hexagonal close-packed yttrium was studied in DFT (r2SCAN), where its phonon-limited resistivity at 300 K equals 61 μΩ cm. As measured, it has a resistivity of 55 μΩ cm (α, 298 K).
Within DFT (r2SCAN), Ta3Sb (space group Pm-3n) (remark: doubtful) is found to have a phonon-limited resistivity at 300 K of 63 μΩ cm.
hexagonal vanadium diboride was studied in DFT (r2SCAN), where its phonon-limited resistivity at 300 K equals 8 μΩ cm. In the lab, it shows a resistivity of 13 μΩ cm (295 K, handbook value).
HfMoC (space group P3m1) was studied in DFT (PBEsol), where its phonon-limited resistivity at 300 K equals 113 μΩ cm.
Within DFT (PBEsol), ZrVN (space group P4/nmm) (at the lattice parameters of TaVN) is found to have a phonon-limited resistivity at 300 K of 15 μΩ cm.
Within DFT (r2SCAN), ordered W₀.₅Mo₀.₅Ge₀.₅Si₀.₅ (space group P3m1) is found to have a phonon-limited resistivity at 300 K of 18 μΩ cm.
Within DFT (r2SCAN), CuAl (space group P6₃/mmc) is found to have a phonon-limited resistivity at 300 K of 9 μΩ cm. In the lab, CuAl (C2/m) shows a resistivity of 8.7 μΩ cm (295 K).
ZrWN (space group P3m1) was studied in DFT (PBEsol) (remark: doubtful), where its phonon-limited resistivity at 300 K equals 19 μΩ cm.